First-principles data

We ran DFT (r2SCAN) on BeSnP2 (space group I-42d) and found that its lattice thermal conductivity along a at 300 K by the Boltzmann equation in r2SCAN is 36.96 W/(m K), its lattice thermal conductivity along b at 300 K by the Boltzmann equation in r2SCAN is 36.96 W/(m K), its lattice thermal conductivity along c at 300 K by the Boltzmann equation in r2SCAN is 33.02 W/(m K), its free path beyond which half of the heat is carried at 300 K by the Boltzmann equation in r2SCAN is 431.6 nm, its mean lattice thermal conductivity with one isotope of each element at 300 K by the Boltzmann equation in r2SCAN is 42.16 W/(m K) and its share of the heat-carrying phonons' scattering that is by four-phonon collisions at 300 K by the Boltzmann equation in r2SCAN is 6.7 %. We ran r2SCAN+rVV10 on orthorhombic SrIn2Se4 (space group Fddd) and found that its lattice thermal conductivity along a at 300 K by the Boltzmann equation in r2SCAN is 1.71 W/(m K), its lattice thermal conductivity along b at 300 K by the Boltzmann equation in r2SCAN is 1.07 W/(m K), its lattice thermal conductivity along c at 300 K by the Boltzmann equation in r2SCAN is 1.21 W/(m K), its free path beyond which half of the heat is carried at 300 K by the Boltzmann equation in r2SCAN is 47.7 nm, its mean lattice thermal conductivity with one isotope of each element at 300 K by the Boltzmann equation in r2SCAN is 1.33 W/(m K) and its share of the heat-carrying phonons' scattering that is by four-phonon collisions at 300 K by the Boltzmann equation in r2SCAN is 6.1 %. When Mg4TeSe2S (space group P-4m2) is calculated with r2SCAN+rVV10, the lattice thermal conductivity along a at 300 K by the Boltzmann equation in r2SCAN is 11.39 W/(m K), the lattice thermal conductivity along b at 300 K by the Boltzmann equation in r2SCAN is 11.39 W/(m K), the lattice thermal conductivity along c at 300 K by the Boltzmann equation in r2SCAN is 6.16 W/(m K), the free path beyond which half of the heat is carried at 300 K by the Boltzmann equation in r2SCAN is 54.8 nm, the mean lattice thermal conductivity with one isotope of each element at 300 K by the Boltzmann equation in r2SCAN is 10.17 W/(m K) and the share of the heat-carrying phonons' scattering that is by four-phonon collisions at 300 K by the Boltzmann equation in r2SCAN is 12.8 %. We ran DFT (r2SCAN) on orthorhombic CsPrCdTe3 (space group Cmcm) and found that its lattice thermal conductivity along a at 300 K by the Boltzmann equation in r2SCAN is 1.04 W/(m K), its lattice thermal conductivity along b at 300 K by the Boltzmann equation in r2SCAN is 0.27 W/(m K), its lattice thermal conductivity along c at 300 K by the Boltzmann equation in r2SCAN is 0.64 W/(m K), its free path beyond which half of the heat is carried at 300 K by the Boltzmann equation in r2SCAN is 9.4 nm, its mean lattice thermal conductivity with one isotope of each element at 300 K by the Boltzmann equation in r2SCAN is 0.65 W/(m K) and its share of the heat-carrying phonons' scattering that is by four-phonon collisions at 300 K by the Boltzmann equation in r2SCAN is 17.2 %. When Ag2ZnSiS4 (space group I-42m) is calculated with DFT (r2SCAN), the lattice thermal conductivity along a at 300 K by the Boltzmann equation in r2SCAN is 1.09 W/(m K), the lattice thermal conductivity along b at 300 K by the Boltzmann equation in r2SCAN is 1.09 W/(m K), the lattice thermal conductivity along c at 300 K by the Boltzmann equation in r2SCAN is 0.73 W/(m K), the free path beyond which half of the heat is carried at 300 K by the Boltzmann equation in r2SCAN is 5.3 nm, the mean lattice thermal conductivity with one isotope of each element at 300 K by the Boltzmann equation in r2SCAN is 0.98 W/(m K) and the share of the heat-carrying phonons' scattering that is by four-phonon collisions at 300 K by the Boltzmann equation in r2SCAN is 26.1 %. When cubic CsY(SeO3)2 (space group Pa-3) is calculated with DFT (r2SCAN), the lattice thermal conductivity along a at 300 K by the Boltzmann equation in r2SCAN is 0.97 W/(m K), the lattice thermal conductivity along b at 300 K by the Boltzmann equation in r2SCAN is 0.97 W/(m K), the lattice thermal conductivity along c at 300 K by the Boltzmann equation in r2SCAN is 0.97 W/(m K), the free path beyond which half of the heat is carried at 300 K by the Boltzmann equation in r2SCAN is 20.6 nm, the mean lattice thermal conductivity with one isotope of each element at 300 K by the Boltzmann equation in r2SCAN is 0.97 W/(m K) and the share of the heat-carrying phonons' scattering that is by four-phonon collisions at 300 K by the Boltzmann equation in r2SCAN is 17.7 %. We ran r2SCAN+rVV10 on monoclinic As2TeSe2 (space group C2/m) and found that its lattice thermal conductivity along a at 300 K by the Boltzmann equation in r2SCAN is 0.62 W/(m K), its lattice thermal conductivity along b at 300 K by the Boltzmann equation in r2SCAN is 2.73 W/(m K), its lattice thermal conductivity along c at 300 K by the Boltzmann equation in r2SCAN is 0.83 W/(m K), its free path beyond which half of the heat is carried at 300 K by the Boltzmann equation in r2SCAN is 9.5 nm, its mean lattice thermal conductivity with one isotope of each element at 300 K by the Boltzmann equation in r2SCAN is 1.39 W/(m K) and its share of the heat-carrying phonons' scattering that is by four-phonon collisions at 300 K by the Boltzmann equation in r2SCAN is 11.0 %. When tetragonal AgInSnSe4 (space group I-4) is calculated with r2SCAN+rVV10, the lattice thermal conductivity along a at 300 K by the Boltzmann equation in r2SCAN is 2.01 W/(m K), the lattice thermal conductivity along b at 300 K by the Boltzmann equation in r2SCAN is 2.01 W/(m K), the lattice thermal conductivity along c at 300 K by the Boltzmann equation in r2SCAN is 2.03 W/(m K), the free path beyond which half of the heat is carried at 300 K by the Boltzmann equation in r2SCAN is 63.1 nm, the mean lattice thermal conductivity with one isotope of each element at 300 K by the Boltzmann equation in r2SCAN is 2.03 W/(m K) and the share of the heat-carrying phonons' scattering that is by four-phonon collisions at 300 K by the Boltzmann equation in r2SCAN is 19.3 %. In experiments on AgInSnSe4 (alloy, I-42d), the thermal conductivity is 0.47 W/(m K) (295 K). We ran DFT (r2SCAN) on KTa3O8 (space group P21/c) and found that its lattice thermal conductivity along a at 300 K by the Boltzmann equation in r2SCAN is 1.59 W/(m K), its lattice thermal conductivity along b at 300 K by the Boltzmann equation in r2SCAN is 3.20 W/(m K), its lattice thermal conductivity along c at 300 K by the Boltzmann equation in r2SCAN is 1.48 W/(m K), its free path beyond which half of the heat is carried at 300 K by the Boltzmann equation in r2SCAN is 13.7 nm, its mean lattice thermal conductivity with one isotope of each element at 300 K by the Boltzmann equation in r2SCAN is 2.06 W/(m K) and its share of the heat-carrying phonons' scattering that is by four-phonon collisions at 300 K by the Boltzmann equation in r2SCAN is 8.7 %. We ran DFT (r2SCAN) on tetragonal AgCuHgSiTe4 (space group I-4) and found that its lattice thermal conductivity along a at 300 K by the Boltzmann equation in r2SCAN is 1.27 W/(m K), its lattice thermal conductivity along b at 300 K by the Boltzmann equation in r2SCAN is 1.27 W/(m K), its lattice thermal conductivity along c at 300 K by the Boltzmann equation in r2SCAN is 1.27 W/(m K), its free path beyond which half of the heat is carried at 300 K by the Boltzmann equation in r2SCAN is 96.0 nm, its mean lattice thermal conductivity with one isotope of each element at 300 K by the Boltzmann equation in r2SCAN is 1.29 W/(m K) and its share of the heat-carrying phonons' scattering that is by four-phonon collisions at 300 K by the Boltzmann equation in r2SCAN is 22.9 %. When ilmenite NaSbO3 is calculated with r2SCAN+rVV10, the lattice thermal conductivity along a at 300 K by the Boltzmann equation in r2SCAN is 12.76 W/(m K), the lattice thermal conductivity along b at 300 K by the Boltzmann equation in r2SCAN is 12.76 W/(m K), the lattice thermal conductivity along c at 300 K by the Boltzmann equation in r2SCAN is 3.34 W/(m K), the free path beyond which half of the heat is carried at 300 K by the Boltzmann equation in r2SCAN is 43.7 nm, the mean lattice thermal conductivity with one isotope of each element at 300 K by the Boltzmann equation in r2SCAN is 9.65 W/(m K) and the share of the heat-carrying phonons' scattering that is by four-phonon collisions at 300 K by the Boltzmann equation in r2SCAN is 6.8 %. When wurtzite GaP (space group P63mc) is calculated with DFT (r2SCAN), the lattice thermal conductivity along a at 300 K by the Boltzmann equation in r2SCAN is 110.96 W/(m K), the lattice thermal conductivity along b at 300 K by the Boltzmann equation in r2SCAN is 110.96 W/(m K), the lattice thermal conductivity along c at 300 K by the Boltzmann equation in r2SCAN is 103.23 W/(m K), the free path beyond which half of the heat is carried at 300 K by the Boltzmann equation in r2SCAN is 1086.9 nm, the mean lattice thermal conductivity with one isotope of each element at 300 K by the Boltzmann equation in r2SCAN is 119.41 W/(m K) and the share of the heat-carrying phonons' scattering that is by four-phonon collisions at 300 K by the Boltzmann equation in r2SCAN is 19.1 %. Experimentally, GaP (cubic, F-43m) has a thermal conductivity of 0.77 W/(cm K) (300 K). Experimentally, GaP (zincblende, F-43m) has a thermal conductivity of 77 W/(m K) (298 K). We ran DFT (r2SCAN) on orthorhombic ordered Sn0.75Ge0.25O2 (space group Immm) and found that its lattice thermal conductivity along a at 300 K by the Boltzmann equation in r2SCAN is 34.51 W/(m K), its lattice thermal conductivity along b at 300 K by the Boltzmann equation in r2SCAN is 22.19 W/(m K), its lattice thermal conductivity along c at 300 K by the Boltzmann equation in r2SCAN is 22.99 W/(m K), its free path beyond which half of the heat is carried at 300 K by the Boltzmann equation in r2SCAN is 65.4 nm, its mean lattice thermal conductivity with one isotope of each element at 300 K by the Boltzmann equation in r2SCAN is 27.66 W/(m K) and its share of the heat-carrying phonons' scattering that is by four-phonon collisions at 300 K by the Boltzmann equation in r2SCAN is 3.2 %. When rhombohedral RbK2Ag3P2 (space group R-3m) is calculated with r2SCAN+rVV10, the lattice thermal conductivity along a at 300 K by the Boltzmann equation in r2SCAN is 1.31 W/(m K), the lattice thermal conductivity along b at 300 K by the Boltzmann equation in r2SCAN is 1.31 W/(m K), the lattice thermal conductivity along c at 300 K by the Boltzmann equation in r2SCAN is 1.32 W/(m K), the free path beyond which half of the heat is carried at 300 K by the Boltzmann equation in r2SCAN is 19.2 nm, the mean lattice thermal conductivity with one isotope of each element at 300 K by the Boltzmann equation in r2SCAN is 1.32 W/(m K) and the share of the heat-carrying phonons' scattering that is by four-phonon collisions at 300 K by the Boltzmann equation in r2SCAN is 18.0 %. We ran DFT (r2SCAN) on trigonal ordered In0.5Al0.5N (space group P3m1) and found that its lattice thermal conductivity along a at 300 K by the Boltzmann equation in r2SCAN is 98.77 W/(m K), its lattice thermal conductivity along b at 300 K by the Boltzmann equation in r2SCAN is 98.77 W/(m K), its lattice thermal conductivity along c at 300 K by the Boltzmann equation in r2SCAN is 68.02 W/(m K), its free path beyond which half of the heat is carried at 300 K by the Boltzmann equation in r2SCAN is 233.4 nm, its mean lattice thermal conductivity with one isotope of each element at 300 K by the Boltzmann equation in r2SCAN is 89.37 W/(m K) and its share of the heat-carrying phonons' scattering that is by four-phonon collisions at 300 K by the Boltzmann equation in r2SCAN is 5.0 %. We ran DFT (r2SCAN) on rhombohedral BiCdO3 (space group R3) and found that its lattice thermal conductivity along a at 300 K by the Boltzmann equation in r2SCAN is 3.08 W/(m K), its lattice thermal conductivity along b at 300 K by the Boltzmann equation in r2SCAN is 3.08 W/(m K), its lattice thermal conductivity along c at 300 K by the Boltzmann equation in r2SCAN is 2.27 W/(m K), its free path beyond which half of the heat is carried at 300 K by the Boltzmann equation in r2SCAN is 42.9 nm, its mean lattice thermal conductivity with one isotope of each element at 300 K by the Boltzmann equation in r2SCAN is 2.81 W/(m K) and its share of the heat-carrying phonons' scattering that is by four-phonon collisions at 300 K by the Boltzmann equation in r2SCAN is 8.0 %. We ran r2SCAN+rVV10 on monoclinic AgZnInTe3 (space group Cm) and found that its lattice thermal conductivity along a at 300 K by the Boltzmann equation in r2SCAN is 2.29 W/(m K), its lattice thermal conductivity along b at 300 K by the Boltzmann equation in r2SCAN is 2.70 W/(m K), its lattice thermal conductivity along c at 300 K by the Boltzmann equation in r2SCAN is 2.16 W/(m K), its free path beyond which half of the heat is carried at 300 K by the Boltzmann equation in r2SCAN is 73.4 nm, its mean lattice thermal conductivity with one isotope of each element at 300 K by the Boltzmann equation in r2SCAN is 2.42 W/(m K) and its share of the heat-carrying phonons' scattering that is by four-phonon collisions at 300 K by the Boltzmann equation in r2SCAN is 29.0 %. We ran DFT (r2SCAN) on tetragonal BaSe3 (space group P-421m) and found that its lattice thermal conductivity along a at 300 K by the Boltzmann equation in r2SCAN is 1.06 W/(m K), its lattice thermal conductivity along b at 300 K by the Boltzmann equation in r2SCAN is 1.06 W/(m K), its lattice thermal conductivity along c at 300 K by the Boltzmann equation in r2SCAN is 0.96 W/(m K), its free path beyond which half of the heat is carried at 300 K by the Boltzmann equation in r2SCAN is 13.6 nm, its mean lattice thermal conductivity with one isotope of each element at 300 K by the Boltzmann equation in r2SCAN is 1.03 W/(m K) and its share of the heat-carrying phonons' scattering that is by four-phonon collisions at 300 K by the Boltzmann equation in r2SCAN is 7.7 %. In experiments on it, the thermal conductivity is 1.07 W/(m K) (polycrystal, 295 K, total thermal conductivity of a semiconductor). We ran DFT (r2SCAN) on trigonal Tm6MnGe2S14 (space group P3) (remark: without scattering by spins) and found that its lattice thermal conductivity along a at 300 K by the Boltzmann equation in r2SCAN is 1.45 W/(m K), its lattice thermal conductivity along b at 300 K by the Boltzmann equation in r2SCAN is 1.45 W/(m K), its lattice thermal conductivity along c at 300 K by the Boltzmann equation in r2SCAN is 1.92 W/(m K), its mean lattice thermal conductivity with one isotope of each element at 300 K by the Boltzmann equation in r2SCAN is 1.61 W/(m K) and its lattice thermal conductivity in its best direction at 300 K by the Boltzmann equation in r2SCAN is 1.92 W/(m K). We ran DFT (r2SCAN) on orthorhombic Li4TiO4 (space group Cmcm) and found that its lattice thermal conductivity along a at 300 K by the Boltzmann equation in r2SCAN is 9.70 W/(m K), its lattice thermal conductivity along b at 300 K by the Boltzmann equation in r2SCAN is 8.31 W/(m K), its lattice thermal conductivity along c at 300 K by the Boltzmann equation in r2SCAN is 12.10 W/(m K), its free path beyond which half of the heat is carried at 300 K by the Boltzmann equation in r2SCAN is 28.4 nm, its mean lattice thermal conductivity with one isotope of each element at 300 K by the Boltzmann equation in r2SCAN is 10.13 W/(m K) and its share of the heat-carrying phonons' scattering that is by four-phonon collisions at 300 K by the Boltzmann equation in r2SCAN is 7.4 %. We ran r2SCAN+rVV10 on monoclinic Mg3Te2S (space group Cc) and found that its lattice thermal conductivity along a at 300 K by the Boltzmann equation in r2SCAN is 7.56 W/(m K), its lattice thermal conductivity along b at 300 K by the Boltzmann equation in r2SCAN is 6.36 W/(m K), its lattice thermal conductivity along c at 300 K by the Boltzmann equation in r2SCAN is 7.44 W/(m K), its free path beyond which half of the heat is carried at 300 K by the Boltzmann equation in r2SCAN is 127.7 nm, its mean lattice thermal conductivity with one isotope of each element at 300 K by the Boltzmann equation in r2SCAN is 7.33 W/(m K) and its share of the heat-carrying phonons' scattering that is by four-phonon collisions at 300 K by the Boltzmann equation in r2SCAN is 12.8 %. When monoclinic TiO2 (space group P21/m) is calculated with DFT (r2SCAN), the lattice thermal conductivity along a at 300 K by the Boltzmann equation in r2SCAN is 9.77 W/(m K), the lattice thermal conductivity along b at 300 K by the Boltzmann equation in r2SCAN is 9.69 W/(m K), the lattice thermal conductivity along c at 300 K by the Boltzmann equation in r2SCAN is 9.08 W/(m K), the free path beyond which half of the heat is carried at 300 K by the Boltzmann equation in r2SCAN is 13.9 nm, the mean lattice thermal conductivity with one isotope of each element at 300 K by the Boltzmann equation in r2SCAN is 9.69 W/(m K) and the share of the heat-carrying phonons' scattering that is by four-phonon collisions at 300 K by the Boltzmann equation in r2SCAN is 7.1 %. As measured, TiO2 (P42/mnm) has a thermal conductivity of 6.5 W/(m K) (in the basal plane, 295 K, time-domain thermoreflectance). As measured, TiO2 (tetragonal) has a thermal conductivity of 13 W/(m K) (single crystal, along c, 298 K). We ran DFT (r2SCAN) on tetragonal Zn2SnSiP4 (space group I-4) and found that its lattice thermal conductivity along a at 300 K by the Boltzmann equation in r2SCAN is 28.85 W/(m K), its lattice thermal conductivity along b at 300 K by the Boltzmann equation in r2SCAN is 28.85 W/(m K), its lattice thermal conductivity along c at 300 K by the Boltzmann equation in r2SCAN is 25.67 W/(m K), its free path beyond which half of the heat is carried at 300 K by the Boltzmann equation in r2SCAN is 502.5 nm, its mean lattice thermal conductivity with one isotope of each element at 300 K by the Boltzmann equation in r2SCAN is 29.30 W/(m K) and its share of the heat-carrying phonons' scattering that is by four-phonon collisions at 300 K by the Boltzmann equation in r2SCAN is 7.7 %. When trigonal ordered Mg0.125Zn0.875O (space group P3m1) is calculated with DFT (r2SCAN), the lattice thermal conductivity along a at 300 K by the Boltzmann equation in r2SCAN is 27.21 W/(m K), the lattice thermal conductivity along b at 300 K by the Boltzmann equation in r2SCAN is 27.21 W/(m K), the lattice thermal conductivity along c at 300 K by the Boltzmann equation in r2SCAN is 32.10 W/(m K), the free path beyond which half of the heat is carried at 300 K by the Boltzmann equation in r2SCAN is 152.3 nm, the mean lattice thermal conductivity with one isotope of each element at 300 K by the Boltzmann equation in r2SCAN is 31.23 W/(m K) and the share of the heat-carrying phonons' scattering that is by four-phonon collisions at 300 K by the Boltzmann equation in r2SCAN is 10.0 %.